Computed values

At the DFT-PBE level, AlB2-type YB2 (P6/mmm) shows a density of states N(E) averaged over approximately EF ± 0.2 eV of 0.321 states/eV per atom and a ⟨vF⟩ of 6.083 10⁵ m/s. At the DFT (LDA) level, cubic nickel germanide Ni3Ge (#221) (at the lattice parameters of Ni3Sn) shows a magnetization M of 0.00 μ_B/atom. According to LAK, cubic rubidium tungsten chloride Rb2WCl6 (#225) (at the lattice parameters of Cs2WCl6) has a density of states N(E) averaged over approximately EF ± 0.2 eV of 1.440 states/eV per atom. According to DFT-PBEsol, zircon lutetium vanadate has a B0 of 147 GPa. In the lab, it shows a bulk modulus of 147 GPa (powder, high-pressure X-ray diffraction in methanol-ethanol).